{"compound": "trigonal Nb2WAlC2", "space_group": "P3m1, No. 156", "system": "Vac_W (q = 0) defect (6-fold site), supercell size: 48 atoms", "method": "r2SCAN+SOC", "near-Fermi-level density of states (DOS, window half-width ≈ 0.4 eV) [states/eV per atom]": 0.335}
{"compound": "rhombohedral CuIrS2", "space_group": "R-3m, No. 166", "system": "(11-20)-oriented surface, film 10.7 angstroms in thickness", "method": "HSE12s", "calculated energy gap [eV]": 1.21}
{"compound": "hexagonal NbMoSi", "space_group": "P-62m, No. 189", "method": "DFT-HSE06", "calculated energy gap [eV]": 0.00}
{"compound": "rhombohedral Ti3Mo3PtAl", "space_group": "R3, No. 146", "system": "Cd_Al defect, on 1 of 4 sublattice sites", "method": "DFT-r2SCAN", "substitutional energy [eV]": 1.60}
{"compound": "tetragonal Ba4Sc3O10", "space_group": "I4/mmm, No. 139", "method": "vdW-DF3-opt1", "near-Fermi-level density of states (DOS, window half-width ≈ 0.4 eV) [states/eV per atom]": 0.977}
{"compound": "fergusonite LaNbO4", "space_group": "C2/c", "system": "Au substituting for Nb, 1 in 4", "measured": "LaNbO4 (C2/c): optical gap = 4.35 eV (from a fit that allows for excitons, at an unstated temperature, by diffuse reflectance, on a powder)", "method": "DFT-HSE06", "calculated largest Eg near the Fermi energy [eV]": 3.103, "calculated energy of the lowest unoccupied state relative to the highest occupied state [eV]": 3.103}
{"compound": "orthorhombic Ag2Cu7", "space_group": "Immm, No. 71", "system": "(110)-oriented surface, film 6.3 angstroms in thickness", "method": "DFT-PBEsol", "calculated energy gap [eV]": 0.00}
{"compound": "HfTiGe", "space_group": "I4/mmm", "method": "DFT-HSE06", "calculated energy gap [eV]": 0.00}